EuPd2Sb2 in No. 129
functional: DFT (r2SCAN)
average volume per atom: 22.9 Å3/atom

KInS2 in No. 166
functional: DFT (r2SCAN)
average volume per atom: 24.0 Å3/atom
measured: KInS2 (C2/c): volume = 27.91 Å³/atom (diffraction)

CaAu2(SO4)4 in No. 12
functional: DFT (r2SCAN)
average volume per atom: 14.3 Å3/atom

C28H14F10N4 in No. 2
functional: r²SCAN+rVV10
average volume per atom: 10.5 Å3/atom

Pd2Pt3B2 in No. 12
functional: DFT (r2SCAN)
average volume per atom: 13.0 Å3/atom

TlSrF3 in R3c
functional: DFT (r2SCAN)
average volume per atom: 20.1 Å3/atom

MnSAt in Pmmn
functional: r²SCAN+rVV10
average volume per atom: 27.0 Å3/atom

Mg2Pt4Cu2B in I4/mmm
functional: DFT (r2SCAN)
average volume per atom: 13.9 Å3/atom

VMnFe2 in No. 216
functional: DFT (r2SCAN)
average volume per atom: 12.3 Å3/atom

C6H7N3O in No. 15
functional: r²SCAN+rVV10
average volume per atom: 8.6 Å3/atom
measured: volume = 9.13 Å³/atom (293 K, diffraction)

Fr2SnBi2 in Ibam
functional: r²SCAN+rVV10
average volume per atom: 50.4 Å3/atom

KCuNiSe3 in No. 11
functional: DFT (r2SCAN)
average volume per atom: 22.2 Å3/atom

Au4Ge2Bi3 in No. 2
functional: DFT (r2SCAN)
average volume per atom: 22.9 Å3/atom

RbMgMnTe3 in P21/m
functional: r²SCAN+rVV10
average volume per atom: 33.7 Å3/atom

Hf2CuAu in No. 99
functional: DFT (r2SCAN)
average volume per atom: 18.0 Å3/atom

SrPt2 in Fd-3m
functional: DFT (r2SCAN)
average volume per atom: 19.9 Å3/atom

Sc11Ru4 in No. 225
functional: DFT (r2SCAN)
average volume per atom: 19.8 Å3/atom

C17H16Cl2N2 in No. 2
functional: r²SCAN+rVV10
average volume per atom: 10.1 Å3/atom

gupeiite (triiron silicide)
functional: DFT (r2SCAN)
average volume per atom: 11.1 Å3/atom
measured: volume = 11.34 Å³/atom (diffraction)

Ni5SiSb in No. 123
functional: DFT (r2SCAN)
average volume per atom: 12.3 Å3/atom

Ca5Cu2N4 in No. 130
functional: DFT (r2SCAN)
average volume per atom: 17.8 Å3/atom

NaPSe4 in Ama2
functional: r²SCAN+rVV10
average volume per atom: 27.0 Å3/atom

Ca5CuIn4 in P4/mmm
functional: DFT (r2SCAN)
average volume per atom: 27.1 Å3/atom

La4Ni3Bi8 in No. 115
functional: r²SCAN+rVV10
average volume per atom: 27.4 Å3/atom

K3Tl2AcO6 in No. 12
functional: DFT (r2SCAN)
average volume per atom: 17.2 Å3/atom

Ba4SbS2 in No. 63
functional: r²SCAN+rVV10
average volume per atom: 38.3 Å3/atom

YPt3Ga3 in R-3
functional: DFT (r2SCAN)
average volume per atom: 17.7 Å3/atom

C7H13CoN6 in No. 11
functional: r²SCAN+rVV10
average volume per atom: 9.6 Å3/atom

Y3BiRu4O14 in No. 166
functional: DFT (r2SCAN)
average volume per atom: 12.1 Å3/atom

CdPtSn2O6 in No. 65
functional: DFT (r2SCAN)
average volume per atom: 12.6 Å3/atom

Ni4In3Ga2 in No. 12
functional: DFT (r2SCAN)
average volume per atom: 15.7 Å3/atom

RbLiSnCl4 in No. 11
functional: r²SCAN+rVV10
average volume per atom: 27.6 Å3/atom